Computed values

| Compound | Space group | System | experiment | Functional | Remark | Result |
|---|---|---|---|---|---|---|
| InPO4 | P6222 | - | InPO4 (Cmcm): volume = 11.75 Å³/atom (diffraction) | DFT-HSE06 | - | volume per atom 18.1 Å^3/atom |
| B2S4Sr | R-3 | - | - | PET-MAD-S 1.6 (machine-learned potential) | - | elastic stiffness constant C44 4.22 GPa; Poisson's ratio (Voigt–Reuss–Hill average) 0.339 |
| Al6CoFeMn4 | Amm2 | - | - | DFT-HSE06 | doubtful | formation energy from the elements -0.16 eV atom⁻¹ |
| Al6HfTiTl4 | I-42m | - | - | optB88-vdW | - | DOS within ~0.4 eV of E_F 0.461 states/eV per atom |
| inverse Heusler CoFe2Si | F-43m | (001) plane strained biaxially by +2% | unstrained CoFe2Si (F-43m): saturation moment per atom = 1.3 μB (polycrystal, 1.8 K, SQUID magnetometry) | GAM | - | net spin moment 1.49 μB/atom |
| B2 NiTi | - | at 16 gigapascals | - | BEEF-vdW | - | DOS within ~0.2 eV of E_F 1.369 states/eV per atom; mean carrier speed at the Fermi energy 3.492 10⁵ m/s |
| Pu2Ir | P-62m | - | - | DFT-HSE06 | - | DOS within ~0.2 eV of E_F 0.540 states/eV per atom; spin polarization near the Fermi level 38.47 %; maximum local spin moment 5.048 Bohr magnetons |
| Fe2Ni3V | P4/mmm | +2.4% biaxial strain parallel to (001), zero out-of-plane strain | - | DFT-r2SCAN | - | DOS within ~0.2 eV of E_F 0.699 states/eV per atom; spin polarization near the Fermi level -25.09 %; maximum local spin moment 2.921 Bohr magnetons |
| 3R-calcium disilicide | R-3m | - | - | DFT-r2SCAN | - | DOS within ~0.2 eV of E_F 0.237 states/eV per atom; mean carrier speed at the Fermi energy 3.908 10⁵ m/s; isotropic shear modulus μ (Hill approximation) 51.57 GPa; VRH Young's modulus 123.0 GPa; elastic stiffness constant C11 142.9 GPa; elastic stiffness constant C12 38.23 GPa |
| Rh3Ti | Pm-3m | +3.6% biaxial strain parallel to (110), zero out-of-plane strain | - | MACE-MPA-0 (machine-learned potential) | - | elastic strain energy 55.46 meV atom⁻¹; average in-plane stress (tensile positive) 15.60 GPa |
| ordered Mg0.5Zn0.5Se | Pmm2 | - | - | DFT-HSE06 | - | total energy with respect to the I-42d-ordered phase 3.177 meV atom⁻¹ |
| Cd3PbS3Se | Amm2 | - | - | HSE06+BSE | - | median photon energy hν for optical transitions 4.709 eV |
| Ti4MoCu3 | P4/mmm | -2.4% uniaxial strain along [100] | - | SCAN+rVV10 | - | net spin moment 0.28 μB/atom |
| hexagonal vanadium disilicide | - | - | band gap = 0 eV (a metal, no gap) | PBEsol+DMFT | - | calculated bandgap energy 0.00 eV |
| rhombohedral bismuth | - | (10-10) plane strained biaxially by -2% | unstrained Bi (R-3m): volume = 35.38 Å³/atom (diffraction) | DFT-PBEsol | doubtful: this method may have relaxed the cell to another structure than the given one | volume per atom 34.2 Å^3/atom |
| AgAuCuIn | F-43m | - | - | MACE-MPA-0 (machine-learned potential) | - | lowest ω_opt(Γ) (< 0 if imaginary) 87.64 cm^-1 |
| Ta4AuC2As | P-6m2 | - | - | DFT-r2SCAN | - | a-axis lattice constant 3.260 Å; cell length c 12.63 Å; density 14.56 g/cm³; mean distance to the closest neighbouring atom 2.337 Å |
| GeLi8 | I4/mmm | - | - | DFT-r2SCAN | - | DOS within ~0.2 eV of E_F 0.289 states/eV per atom |
| As2CuO6 | P-1 | under uniaxial strain of -2.4% in the [010] direction, other dimensions fixed | - | PBEsol+DMFT | - | largest lasting magnetic moment of any d shell in the paramagnetic regime 0.838 Bohr magnetons; highest instantaneous on-site magnetic moment of the d electrons 0.932 Bohr magnetons |
| Ca2CuO8Si2Sr | P-3m1 | - | - | MVS | - | DOS within ~0.4 eV of E_F 0.182 states/eV per atom; spin polarization near the Fermi level -100 %; maximum local spin moment 0.752 Bohr magnetons |
| In3S4 | R-3m | - | In3S4 (Fd-3m): volume = 22.02 Å³/atom (diffraction) | vdW-DF-cx | - | volume per atom 22.3 Å^3/atom |
| KCrTeO6 | P312 | at 5 GPa | - | PBEsol0 | - | maximum local spin moment 1.134 Bohr magnetons |
| NbO8Ti2V | P2/m | - | - | DFT-HSE06 | - | maximum local spin moment 1.780 Bohr magnetons |
| Al5AsGaP5 | P3m1 | (0001) plane strained biaxially by -2.4% | - | DFT-HSE06 | - | volume per atom 20.1 Å^3/atom |
| ε-indium sulfide | - | - | In2S3 (β, I41/amd): smallest direct gap = 2.03 eV (300 K, optical) | DFT-HSE06 | - | calculated lowest direct band-gap energy E_dir 1.716 eV; harmonic average of the effective mass of holes over crystal directions 0.666 m_0 |
| Cd3SSe2 | P3m1 | +3.6% [0001] uniaxial strain | - | DFT-PBEsol | - | calculated bandgap energy 0.43 eV |
| HgSe4TeZn4 | R3m | - | - | MACE-MPA-0+D3(BJ) (machine-learned potential) | without LO-TO splitting | maximum zone-center phonon frequency (no LO-TO splitting) 230 cm^-1 |
| HfO4Sn | P-4m2 | - | - | MS2 | - | harmonic average of the effective mass of holes over crystal directions 1.509 m_0 |
| Cl2PtS | P-1 | (100) plane strained biaxially by +2.4% | - | DFT (LDA) | - | calculated lowest direct band-gap energy E_dir 1.734 eV |
| La2Au6Tl | P-3m1 | - | - | DFT-r2SCAN | - | density 13.31 g/cm³; mean distance to the closest neighbouring atom 2.917 Å; a-axis lattice constant 6.560 Å; cell length c 5.567 Å; ⟨d_NN⟩ (Tl site, 6-fold coordination) 2.827 Å |
| CoPdZn6 | P4/mmm | at 5 gigapascals | - | DFT-r2SCAN | - | DOS within ~0.2 eV of E_F 0.461 states/eV per atom |
| FeSi2 | Fm-3m | +0.5% biaxial strain in the (111) plane | unstrained FeSi2 (Cmce): density = 4.74 g/cm³; unstrained FeSi2 (γ, cubic CaF2 type, Fm-3m): a = 5.43 Å (metastable phase) | DFT-r2SCAN | - | a-axis lattice constant 5.351 Å; density 4.856 g/cm³; mean distance to the closest neighbouring atom 2.314 Å; shortest Fe nearest-neighbour distance 2.314 Å; longest Fe–X distance (X = first-shell neighbor) 2.318 Å; perpendicular strain ε_⊥ along the (111) normal -0.595 % |